crystal	space group	system	measured	method	remark	result
Ca2CoNiIn4	Amm2, #38	on the lattice of Ca2NiAuIn4	-	MACE-MPA-0 (machine-learned potential)	-	lowest optical-branch frequency at the BZ center (negative for an imaginary mode) 61.89 cm^-1
Cd3HgSTe3	P3m1	-1% uniaxial strain along [11-20]	-	SOGGA11	without LO-TO splitting	ω_max(Γ) 256 cm^-1
RbCdYBr5Cl	P1, #1	-1% uniaxial strain along [001]	-	r²SCAN+D3(BJ)	-	average high-frequency dielectric constant 2.884; isotropically averaged refractive index n(λ → ∞) 1.698
SrHfV2O8	C2/m, #12	-	-	PBEsol	-	cell volume per atom 15.2 Å3/atom
B2 TiAl	Pm-3m, #221	-	-	PBEsol	-	cell volume per atom 15.7 Å3/atom
KAgTe	P-62m, #189	-	-	LDA	doubtful: it includes the strain energy of another functional's geometry	formation energy -0.54 eV per atom
Ra4SrO5	I4/m, #87	on the lattice of Ba4SrO5	-	DD-r²SCANH	-	calculated energy gap 4.10 eV
RuIrNiAl3	P4mm, #99	-	-	LDA	-	cell volume per atom 12.6 Å3/atom
TiHfCN	Pmm2	-	-	PBEsol	-	lowest optical-branch frequency at the BZ center (negative for an imaginary mode) -57.12 cm^-1
Rb4OBrI	I4mm, #107	-	-	r²SCAN+D3(BJ)-ATM	without LO-TO splitting	ω_max(Γ) 252 cm^-1
CaBi2O6	P-31m, #162	+1% biaxial strain in the (0001) plane, other dimensions held	-	DSH	-	calculated energy gap 3.78 eV
AgCu	P4/nmm, #129	-	-	MS0	doubtful: it relaxed to a cell whose proportions differ from the given one's by over 8%	average DOS within approximately ±0.2 eV of the Fermi level 0.287 states/eV per atom; average Fermi velocity 9.781 10⁵ m/s
Mg2Sn2GeO8	C2, #5	-	-	PBEsol	-	average high-frequency dielectric constant 3.725; isotropically averaged refractive index n(λ → ∞) 1.930
BaSe3	P-42_1m, #113	+1.2% uniaxial strain along [100]	unstrained BaSe3 (P-421m): smallest direct gap = 1.7 eV (powder, optical absorption edge)	LDA	-	calculated minimum direct band gap 0.888 eV
ZrAgSi	P-6m2	-	-	HSE06	-	average DOS within approximately ±0.2 eV of the Fermi level 0.372 states/eV per atom; average Fermi velocity 3.899 10⁵ m/s
MgYCu2	Fm-3m, #225	-	-	r2SCAN	-	average DOS within approximately ±0.2 eV of the Fermi level 0.736 states/eV per atom; average Fermi velocity 4.854 10⁵ m/s; ħω_p (directional average) 5.572 eV; direction-averaged ρλ 9.516 10⁻¹⁶ Ω m²
Na3H2F	I4/mmm, #139	-	-	PBEsol	-	Γ-point frequency of the computational cell's topmost phonon branch 875.9 cm^-1
LaLu3Se4F4	Imm2, #44	on the lattice of LaLu3S4F4	-	PBEsol	without LO-TO splitting	ω_max(Γ) 414 cm^-1
Mg6CuAl	Amm2, #38	-	-	OFR2	doubtful	average DOS within approximately ±0.2 eV of the Fermi level 0.298 states/eV per atom
Co2WSi3	P-4m2, #115	-	-	PBEsol	-	bulk modulus 216 GPa
LiRuP2O6	R3	-	-	HSE06	doubtful: it relaxed to a cell whose proportions differ from the given one's by over 8%	highest spin moment of any atom 0.694 Bohr magnetons
GaAlNP	P3m1, #156	-	-	HSE06	-	formation energy -0.46 eV per atom
Ti2CoAl3	R-3m	-	-	r2SCAN	without LO-TO splitting	ω_max(Γ) 550 cm^-1
In4Ni4Bi3Sb	P-43m	-	-	PBEsol	-	bulk modulus 86 GPa
RbScO2	P6_3/mmc, #194	-	volume = 14.63 Å³/atom (diffraction)	LDA	-	cell volume per atom 13.9 Å3/atom
Ag3BiTe4	I-42m, #121	-	-	r2SCAN	-	average DOS within approximately ±0.2 eV of the Fermi level 0.551 states/eV per atom
GeC	P-6m2, #187	-1% biaxial strain in the (0001) plane	-	GFN1-xTB (tight binding)	-	calculated minimum direct band gap 1.694 eV
Co2NiCu3Sn6	R-3, #148	-	-	PBEsol	without LO-TO splitting	ω_max(Γ) 253 cm^-1
ScAlCl6	C2, #5	-	-	rVV10	-	formation energy -2.03 eV per atom
BaSrTa2O6	P4/mmm, #123	+3.6% shear strain between [001] and [110]	-	vdW-DF-cx	-	average DOS within approximately ±0.2 eV of the Fermi level 0.239 states/eV per atom; total energy per atom referenced to zero strain 3.673 meV atom⁻¹; tangential stress 2.528 GPa
HfRh2Cu	P4/mmm, #123	-	-	PBEsol	-	θ_D from elastic constants 368.8 K
MnIr2	Cmmm, #65	+3.6% uniaxial strain along [010]	-	HSE06	-	magnetic moment 1.13 μB per atom